DFT results

BEEF-vdW run on tetragonal As1 Cu1 In2 Se2 (No. 119) finished: volume = 27.5 Å³ per atom
DFT-PBEsol run on Ge4SnSe3Te2 (R3m) finished: volume = 24.4 Å³ per atom
rVV10 run on monoclinic Cl6 Mg1 Zn2 (No. 12) finished: volume = 21.9 Å³ per atom
MEAM (force field) run on delta-Pd₂Al₃, at 3 GPa finished: volume = 14.5 Å³ per atom
Stillinger-Weber (force field) run on rhombohedral ordered Zn₀.₆Hg₀.₄Te (No. 160) finished: volume = 30.4 Å³ per atom
DFT-PBEsol run on trigonal ordered Sn₂ZnS₁.₅Se₁.₅ (No. 156) finished: volume = 28.9 Å³ per atom
r2SCAN+rVV10 run on tetragonal In1 N4 P1 Zn2 (No. 82) finished: volume = 11.5 Å³ per atom
hybrid DFT (HSE06) run on chalcopyrite copper indium ditelluride, -3% uniaxial strain along [100] finished: volume = 30.4 Å³ per atom; vs observed: unstrained CuInTe2 (I-42d): volume = 29.33 Å³/atom (diffraction)
PET-OMat-S (machine-learned potential) run on hexagonal Ge1 Ni3 (No. 194) finished: volume = 11.4 Å³ per atom
DFT-PBEsol run on rhombohedral ordered LaSb₀.₅As₀.₅ (No. 166) finished: volume = 30.9 Å³ per atom
MACE-MPA-0 (machine-learned potential) run on HfO2 (Pbcn) finished: volume = 12.4 Å³ per atom; vs observed: HfO2 (P21/c): volume = 11.53 Å³/atom (diffraction)
DFT-PBEsol run on tetragonal Ag1 Cu1 Ni1 Sn1 Te4 (No. 82) finished: volume = 27.7 Å³ per atom
WC run on rhombohedral Bi1 Br6 Cs1 Na2 (No. 146) finished: volume = 35.3 Å³ per atom
DFT (r2SCAN) run on ZrAuGa (F-43m) (remark: doubtful: two programs disagree under PBEsol) finished: volume = 20.5 Å³ per atom
MACE-MPA-0 (machine-learned potential) run on CsAcTeSe (R3m), -0.5% uniaxial strain along [11-20] finished: volume = 43.6 Å³ per atom
DFT (LDA) run on trigonal At3 Cs2 Na1 (No. 164) finished: volume = 47.6 Å³ per atom
PET-OMAD-S (machine-learned potential) run on InAlPAs (Pmm2), +2% biaxial strain in the (001) plane finished: volume = 24.4 Å³ per atom
WC run on rock-salt stannous sulfide finished: volume = 23.7 Å³ per atom; vs observed: volume = 24.39 Å³/atom (diffraction)
PET-MAD-S 1.6+D3(BJ) (machine-learned potential) run on rhombohedral ordered MgS₀.₂Se₀.₂Te₀.₆ (No. 160), +1.6% uniaxial strain along [0001] finished: volume = 29.4 Å³ per atom
DFT (r2SCAN) run on tetragonal Ba3 Li2 Zn1 (No. 123) finished: volume = 40.1 Å³ per atom
PET-OMat-S+D3(BJ) (machine-learned potential) run on monoclinic cadmium(II) sulfide (CdS) (No. 5) finished: volume = 21.6 Å³ per atom; vs observed: CdS (F-43m): volume = 24.81 Å³/atom (diffraction)
DFT (r2SCAN) run on monoclinic La3 P1 S2 (No. 12) finished: volume = 26.3 Å³ per atom
DFT-PBEsol run on tetragonal Ru1 Sn2 (No. 140), +1% biaxial strain in the (110) plane finished: volume = 19.5 Å³ per atom; vs observed: unstrained Ru1 Sn2 (I4/mcm): volume = 19.37 Å³/atom (diffraction)
SevenNet-l3i5 (machine-learned potential) run on monoclinic As2 O2 Sr2 Te3 (No. 12) finished: volume = 26.7 Å³ per atom